GGA-PBE gives a neutral As vacancy (next to 2 Ga and 2 In) in InGa2As3 [Cm] (30-atom cell) an average outward relaxation of the first-neighbor shell around the defect of -0.243 Å and a largest host-atom relaxation distance of 0.562 Å. PBE+D3(BJ) predicts that a sheet of In2TeSe [Cm] (1 layer) has a directional harmonic mean hole mass ⟨1/m_h*⟩⁻¹ of 0.331 m_0. r²SCAN gives a neutral antimony monovacancy in a sheet of BiSbS3 (cell size N_atoms = 20) a z_max − z_min of the atomic positions of 6.543 Å, an average outward relaxation of the first-neighbor shell around the defect of 0.033 Å and a largest host-atom relaxation distance of 0.564 Å. LDA gives a (010) surface slab of ReW (slab thickness ca. 9 Å, Miller indices {110} referred to the underlying cubic lattice) a density of states within about 0.2 eV of the Fermi energy of 1.082 states/eV per atom. GGA-PBE predicts that the (11-20) face of AlGa2B2P5 [R3m, #160] (thickness t = 7.2 Å) has a mean distance to the closest neighbouring atom of 2.136 Å, a film thickness (nucleus to nucleus) of 6.503 Å and a min. internuclear distance of 1.909 Å. HSE06+D3(BJ)-ATM predicts that a sheet of W3TeSe5 has a computed energy gap of 2.01 eV. PBE+D3(BJ) gives a neutral H interstitial in rock-salt InN [Fm-3m] (32-atom cell, In-rich) (remark: doubtful: it includes the strain energy of another functional's geometry) a defect formation energy of 1.17 eV. GGA-PBE gives the (100) surface of Ca4P2O [I4/mmm] (11.3 Å film) a conduction band minimum below the vacuum level of 2.70 eV. GGA-PBE gives the (0 0 1) face of anatase-type ZrO2 (thickness t = 10.8 Å) a computed energy gap of 3.16 eV. Experiment gives bulk ZrO2 (phase not stated) a band gap of 5.8 eV (indirect). HSE predicts that the (0001) face of β-MoSi2 (thickness t = 11.0 Å) has an electron work function of 4.09 eV. Measurements on MoSi2 (I4/mmm) find a work function of 4.73 eV. optB88-vdW gives Mg4Zn2O5Cl [P3m1] (far pair) (remark: doubtful: it includes the strain energy of another functional's geometry) a pair association energy (negative favors association) of 0.648 eV. GGA-PBE gives a (10-10) surface slab of TaN (t ≈ 8 Å, outermost Ta atoms replaced with W) a density of states within about 0.2 eV of the Fermi energy of 0.751 states/eV per atom. GGA-PBE predicts that MnNa2Cl4 [Pbam, #55] has an E_f of -1.52 eV/atom. LDA predicts that a sheet of NbNBr [P3m1] (3 layers) (remark: doubtful) has an electron work function of 4.97 eV. MACE-MPA-0 (machine-learned potential) predicts that the (110) surface of wilkmanite (Ni3Se4) [C2/m] (6.9 Å film) has a surface formation energy of 0.46 J/m2. PBEsol+D3(BJ) predicts that the (11-20) surface of MgSiAs2 [P3m1] (8.0 Å film) has a computed direct gap E_g,dir of 0.762 eV. In experiments on bulk MgSiAs2 (I-42d), the optical gap is 1.83 eV (at an unstated temperature). Stillinger-Weber (force field) predicts that the (10-10) surface of Cd6S3TeSe2 [P31m] (13.0 Å film) has a surface formation energy of 0.80 J/m2. GGA-PBE gives the (11-20) face of AlInN2 [P3m1, #156] (thickness t = 8.3 Å) a mean distance to the closest neighbouring atom of 1.931 Å, a film thickness (nucleus to nucleus) of 7.067 Å and a min. internuclear distance of 1.818 Å. PET-MAD-S 1.6+D3(BJ) (machine-learned potential) gives Al4N3F3 [C2, #5] (remark: without LO-TO splitting) a top zone-centre optical mode of 861 1/cm. PBE+D3 predicts that the (11-20) face of GaInPSb [R3m, #160] (thickness t = 4.3 Å) (remark: doubtful: it includes the strain energy of another functional's geometry) has a surface formation energy of 0.37 J/m2. GGA-PBE gives the (0 0 1) face of B1 ScP (thickness t = 8.0 Å) a mean distance to the closest neighbouring atom of 2.612 Å, a film thickness (nucleus to nucleus) of 5.444 Å and a min. internuclear distance of 2.567 Å. LAK gives the (1 1 0) face of Pb3SeTe2 [I4/mmm, #139] (thickness t = 12.7 Å) an ionization potential (IP) of 4.58 eV. GGA-PBE gives the (10-10) face of hcp Ni (thickness t = 6.5 Å) a magnetization M of 0.67 Bohr magnetons per atom. SevenNet-l3i5+D3(BJ) (machine-learned potential) predicts that KRb2AsCl3F3 [Fmm2, #42] (remark: doubtful: the cell and its end members may not have kept one structure) has an alloy formation enthalpy from the Fm-3m parent compounds Rb2KAsF6 and Rb2KAsCl6 of 7.326 meV atom⁻¹. HSE gives the (11-20) face of wurtzite AlAs (thickness t = 10.0 Å) a computed direct gap E_g,dir of 2.417 eV. In experiments on bulk AlAs (zincblende, F-43m), the smallest direct gap is 3.03 eV (300 K, excitonic gap, high impurity content, photoluminescence). SevenNet-l3i5 (machine-learned potential) gives a neutral interstitial carbon atom in Pt [I4/mmm, #139] ((001) biaxial strain ε = -1%, 27-atom cell, relative to the pure elements) a defect formation energy of 2.68 eV. GGA-PBE gives Zn3HgCdS5 [R3m, #160] a directional harmonic mean hole mass ⟨1/m_h*⟩⁻¹ of 0.432 m_0. GGA-PBE gives germanium at the silicon position in CoFeLa2Si2 [P-4m2, #115] (1-in-8 replacement) a density of states within about 0.4 eV of the Fermi energy of 0.677 states/eV per atom. r²SCAN predicts that SnZr2SrBa2O9 [Cmmm, #65] has a density ρ of 6.213 g/cm3, a mean distance to the closest neighbouring atom of 2.234 Å, a lattice parameter a of 5.880 Å, a b of 17.59 Å, a unit-cell parameter c of 4.172 Å and an average distance between Ba and its 12 nearest neighbours of 2.954 Å. revPBE gives the (0 0 1) face of ZrHfO4 [P21/m, #11] (thickness t = 21.4 Å) (remark: doubtful: the cells may differ in a second way, such as a distortion that only some of them made, so their differences needn't come from the stated change) a computed energy gap of 3.58 eV. MACE-MPA-0 (machine-learned potential) gives a neutral Ga interstitial in GaAs [I-4m2] (under -3% of biaxial strain in the (001) plane, 32-atom cell, As-rich) a defect formation energy of 3.13 eV. GGA-PBEsol predicts that a neutral germanium self-interstitial in TiMg2GeO6 [R3, #146] (40 atoms per supercell, pure elements as reference) has a defect formation energy of 5.08 eV.